Simulation summary

* NaScSe<sub>2</sub> (P2<sub>1</sub>/m): DD-r2SCANH with spin-orbit coupling calculated E<sub>g</sub> 2.4 eV
* Ba<sub>2</sub>AgTeO<sub>6</sub> (I4/m): HSE06 calculated E<sub>g</sub> 1.5 eV
* LiBaF<sub>3</sub> (P6<sub>3</sub>/mmc): HSE06 calculated E<sub>g</sub> 9.0 eV; vs experiment: LiBaF3 (Pm-3m): optical gap = 10.08 eV (single crystal, VUV absorption edge)
* TlAuS<sub>2</sub> (Pmmm): HSEsol calculated E<sub>g</sub> 0.0 eV